PET-OMat-S (machine-learned potential) run on zinc-blende AlAs (space group F-43m), +2.25% biaxial strain in the (001) plane, other dimensions held finished: energy relative to the unstrained cell = 10.74 meV/atom, mean in-plane stress, positive in tension = 3.122 GPa
PBEsol run on Sc2GaAlO6 (space group R3), +2.25% [0001]/[1-100] shear strain finished: energy relative to the unstrained cell = 1.564 meV/atom, shear stress = 2.148 GPa
PET-OMAD-S (machine-learned potential) run on calcium hydride bromide (space group P63/mmc) finished: volume = 18.3 Å³/atom [experiment: CaHBr (P4/nmm): volume = 19.62 Å³/atom (diffraction)]
HSE06@PBE run on KRbAu2O4 (space group Amm2) finished: theoretical smallest direct gap = 3.663 eV
PBEsol run on CoPdNi2Ge4 (space group Pm) finished: density of states within about 0.2 eV of the Fermi level = 0.325 states/eV per atom
r2SCAN run on C14 YOs2, (0001) biaxial strain, ε = -4.5% finished: strain normal to the (0001) plane = 4.526 %
MACE-MPA-0 (machine-learned potential) run on Mg2Cd3HgTe6 (space group Cm) finished: bulk modulus = 33 GPa
PBE0 run on phosphorus(III) bromide (space group P63), (0001) biaxial strain, ε = -1% finished: theoretical smallest direct gap = 4.745 eV
PBE run on ZnSnO3 (space group C2/m), -0.8% biaxial strain in the (100) plane finished: energy relative to the unstrained cell = 0.958 meV/atom, mean in-plane stress, positive in tension = -1.352 GPa
PET-OMAD-S (machine-learned potential) run on InGa3Al2N6 (space group R3), +1.5% biaxial strain in the (0001) plane finished: energy relative to the unstrained cell = 6.166 meV/atom, mean in-plane stress, positive in tension = 5.487 GPa
PBEsol run on TaW2 (space group Fmmm), uniaxially strained by +1% along [100] finished: volume = 16.3 Å³/atom
PBE run on CaCu2Ge2 (space group I4/mmm) finished: density of states within about 0.2 eV of the Fermi level = 0.320 states/eV per atom
PBE+D3(BJ) run on VTaSe4 (space group P-6m2), non-spin-polarized finished: volume = 20.2 Å³/atom
LDA run on Y2Te2Se, 2D form finished: ionization potential = 5.83 eV
GFN1-xTB (tight binding) run on PbRu3O8 (space group C2/m) finished: volume = 11.8 Å³/atom
MACE-MPA-0 (machine-learned potential) run on Cs2NaCuO2 (space group C2/m) (remark: without LO-TO splitting) finished: highest zone-center phonon = 608 cm-1